Calculated properties

When Ca3NP (Pm-3m) is measured, the volume is 21.16 Å³/atom (diffraction). MACE-MPA-0 (machine-learned potential) gives Ca3NP (Pm-3m) a V/N of 21.3 Å^3/atom.

PBEsol predicts that hexagonal Pb3Sn (P63/mmc, no. 194) has a V/N of 29.0 Å^3/atom.

MACE-MPA-0 (machine-learned potential) gives monoclinic ScGaO3 (C2/m, no. 12) a V/N of 12.1 Å^3/atom.

MACE-MPA-0 (machine-learned potential) gives rhombohedral BaHfO2 (R3m, no. 160) a V/N of 20.0 Å^3/atom.

MACE-MPA-0 (machine-learned potential) predicts that cubic CdZnGa4O8 (F-43m, no. 216) has a V/N of 11.4 Å^3/atom.

As measured, NiGe (Pnma) has a volume of 13.40 Å³/atom (diffraction). PET-OMat-S (machine-learned potential) gives MnP-type NiGe a V/N of 13.6 Å^3/atom.

PBE gives CuPt-ordered In0.5Al0.5P (R3m, no. 160) a V/N of 23.5 Å^3/atom.

PBEsol gives SnGeSe3S (P1) a V/N of 27.8 Å^3/atom.

PBE gives tetragonal Sr2NbTiO6 (P4/mmm, no. 123) a V/N of 12.9 Å^3/atom.

MACE-MPA-0+D3(BJ) (machine-learned potential) gives rhombohedral Al6WO12 (R-3, no. 148) a V/N of 9.2 Å^3/atom.

MACE-MPA-0 (machine-learned potential) gives trigonal Ca2MgNi3H9 (P-3m1, no. 164) a V/N of 8.4 Å^3/atom.

WC predicts that cubic ordered GaAs0.25P0.75 (P-43m, no. 215) has a V/N of 21.2 Å^3/atom.

LDA predicts that orthorhombic Ge2Si (Pmn21, no. 31) has a V/N of 21.4 Å^3/atom.

PET-OMat-S (machine-learned potential) predicts that Cd5STe4 (R3m) has a V/N of 34.2 Å^3/atom.

SevenNet-l3i5 (machine-learned potential) gives tetragonal SrPbTi2O6 (P4/mmm, no. 123) a V/N of 12.4 Å^3/atom.

MACE-MPA-0 (machine-learned potential) gives orthorhombic Hf2CSi (Pmc21, no. 26) a V/N of 14.2 Å^3/atom.